Computed values

[PBEsol] C2 Hf1 Si1 (P6_3mc): computed minimum direct band gap = 1.046 eV
[PBEsol] InGaN2 (P3m1), -3% uniaxial strain along [1-100] (remark: doubtful: the gap is so narrow that the bands may be crossed or inverted): computed minimum direct band gap = 0.092 eV [measured: In0.5Ga0.5N (alloy, wurtzite, P63mc): band gap = 1.75 eV (film, 295 K, optical absorption)]
[PBE0] high-temperature clinoenstatite (MgSiO3), -3% biaxial strain in the (001) plane: computed minimum direct band gap = 7.580 eV [measured: unstrained MgSiO3 (enstatite, Pbca): band gap = 8.8 eV (300 K, normal-incidence specular reflectance)]
[GLLB-SC] Ba1 O6 Pb1 Ti2 (Fm-3m), at 8 GPa: computed minimum direct band gap = 3.570 eV